First-principles data

With r²SCAN+rVV10, we obtain for hexagonal Ni2P an atomisation energy per atom of 4.96 eV/atom. With RPBE, we obtain for Ta4AlC3 MAX phase an isotropic shear modulus of 147 GPa, an E_iso of 362 GPa, an isotropic Poisson's ratio of 0.234, a C11 of 426 GPa, a C12 of 145 GPa and a C13 of 137 GPa. As measured, Ta4AlC3 (P63/mmc) has a shear modulus of 132 GPa (β, 413 MAX phase), a Young's modulus of 324 GPa and a Poisson's ratio of 0.23 (β). Calculations on alpha-MoO3 [Pnma, orthorhombic] with optB86b-vdW yield a volume of 12.8 Å³ per atom. In the lab, MoO3 (Pnma) shows a volume of 12.69 Å³/atom (diffraction). With r²SCAN0, we obtain for monoclinic Na2B8O13 [P21/c, monoclinic] a unit-cell parameter a of 8.349 angstrom, a b lattice parameter of 17.709 angstrom, a c of 6.473 angstrom and a unit cell parameter beta of 97.57 deg. Calculations on antifluorite Na2O with PBE0 yield a ΔE_f of -1.21 eV/atom. Experiment gives it a formation enthalpy of -414.22 kJ/mol (298.15 K). With HSE06+D3, we obtain for C15 RbBi2 a Debye temperature T_D of 127 K. Measurements on it find a Debye temperature of 127 K (single crystal, calorimetric, low-temperature specific heat). Calculations on trigonal EuMg2Sb2 [P-3m1, trigonal] (cell and ions relaxed in r2SCAN+rVV10) with r²SCAN0 yield a calculated minimum vertical gap between the valence and conduction bands of 2.72 eV. Calculations on chalcostibite CuSbS2 with LAK yield a volume of 23.1 Å³ per atom. In experiments on it, the volume is 20.69 Å³/atom (diffraction). Calculations on marcasite-type RuP2 [Pnnm, orthorhombic] with r²SCAN0 yield a ΔE_f of -0.89 eV/atom. With r²SCAN, harmonic, we obtain for scheelite-type CaWO4 (remark: without LO-TO splitting) an ω_max(Γ) of 925 cm⁻¹. In experiments on it, the highest zone-centre phonon is 912 cm⁻¹ (scheelite, quoted from earlier observation). Calculations on rhombohedral perovskite PrAlO3 with PBE yield a static ε_r of 26.7. Experiment gives PrAlO3 (R-3c) a static permittivity of 25 (approximate). Calculations on Ag2WO4 [Pnn2] with HSEsol yield a calculated minimum vertical gap between the valence and conduction bands of 3.38 eV. Experiment gives it an optical gap of 3.22 eV (at an unstated temperature, on a commercial sample). With B3LYP, we obtain for hexagonal PbTaSe2 [P-6m2, hexagonal] a unit-cell parameter a of 3.528 angstrom and a c of 9.532 angstrom. Experimentally, it has a = 3.447, c = 9.353 Å (295 K, powder X-ray diffraction). With r²SCAN+D3, we obtain for BaEu2ZnO5 [Pnma] a ΔE_f of -2.81 eV/atom. With HSE06, we obtain for antifluorite Mg2Ge [Fm-3m] (on the r2SCAN structure) a calculated energy band gap of 0.51 eV. Experimentally, Mg2Ge (Fm-3m) has a band gap of 0.57 eV (optical indirect gap). Calculations on jamesonite Pb4FeSb6S14 with B3LYP (remark: it relaxed far from the starting structure) yield an isotropic shear modulus of 8.23 GPa, an E_iso of 20.5 GPa, an isotropic Poisson's ratio of 0.242, a C11 of 18.9 GPa, a C12 of 7.5 GPa and a C13 of 12.0 GPa. With vdW-DF3-opt2, we obtain for tetragonal SeO2 [P42/mbc, tetragonal] a ΔE_f of -0.78 eV/atom. When SeO2 (P42/mbc) is measured, the formation enthalpy is -230 kJ/mol (298 K). Calculations on cubic KI [Fm-3m, cubic] with r2SCAN yield a volume of 44.7 Å³ per atom. When KI (Fm-3m) is measured, the volume is 44.09 Å³/atom (diffraction). With RPBE, we obtain for hexagonal ReB2 [P63/mmc] a sound velocity, longitudinal of 7.43 km/s, a shear wave velocity of 4.64 km/s and a Debye temperature T_D of 720 K. Experimentally, it has a Debye temperature of 731 K (hexagonal ReB2 type, 295 K, from elastic constants, resonant ultrasound spectroscopy). Calculations on cubic perovskite KMnF3 [Pm-3m] with r²SCAN+D3 yield a spin contribution to the Mn magnetic moment of 4.18 μB. Measurements on it find an ordered moment of 5.1 μB (perovskite, for Mn, neutron diffraction). With G0W0@HSE06, we obtain for orthorhombic CsHoZnTe3 [Cmcm, orthorhombic] (cell and ions relaxed in r2SCAN+rVV10) (remark: 4f levels left out) a calculated minimum vertical gap between the valence and conduction bands of 2.83 eV. Experiment gives CsHoZnTe3 (Cmcm) a band gap of 2.12 eV (orthorhombic, approximate). With BLYP, we obtain for BaNiF4 [Cmc21] a calculated minimum vertical gap between the valence and conduction bands of 1.67 eV. With r2SCAN, we obtain for orthorhombic In4Te3 [Pnnm, orthorhombic] a calculated energy band gap of 0.37 eV. When In4Te3 (Pnnm) is measured, the band gap is 0.48 eV (In4Se3 type, orthorhombic, direct). Calculations on tetragonal Ba2ZrS4 [I4/mmm, tetragonal] with r²SCAN0 yield a ΔE_f of -2.33 eV/atom. Calculations on cubic SmRh2 [Fd-3m, cubic] with PBE0 yield a volume of 17.8 Å³ per atom. When it is measured, the volume is 17.61 Å³/atom (diffraction). Calculations on klockmannite CuSe [P63/mmc, hexagonal] with HSEsol yield a ΔE_f of -0.21 eV/atom. Experiment gives CuSe (P63/mmc) a formation enthalpy of -39.6 kJ/mol (at 298 K, by calorimetry). Calculations on YBCO-124 (Ba2YCu4O8) with rVV10, Reuss's bound, as under hydrostatic pressure yield a bulk modulus B_0 of 105 GPa. In the lab, it shows a bulk modulus of 120 GPa (adiabatic). With LC-ωPBE, we obtain for orthorhombic BaV2O5(SeO3) [Pnma, orthorhombic] (geometry: r2SCAN) a calculated minimum vertical gap between the valence and conduction bands of 8.72 eV. Experiment gives it a band gap of 2.13 eV (powder, UV-vis diffuse reflectance). With rev-vdW-DF2, we obtain for rhombohedral Na2Ta4O11 [R-3c, rhombohedral] a volume of 12.1 Å³ per atom. In experiments on it, the volume is 11.99 Å³/atom (diffraction). With B3LYP, we obtain for 9R-BaRuO3 [R-3m, rhombohedral] a magnetic moment per atom of 0.13 Bohr magnetons per atom. When BaRuO3 (3C cubic perovskite, Pm-3m) is measured, the saturation moment per atom is 0.16 μB. Calculations on sylvanite AgAuTe4 with r2SCAN yield an atomisation energy per atom of 2.64 eV/atom. Calculations on orthorhombic Fe3Al2Si4 [Cmcm, orthorhombic] with LDA yield a volume of 11.9 Å³ per atom. Measurements on it find a volume of 12.81 Å³/atom (293 K, diffraction).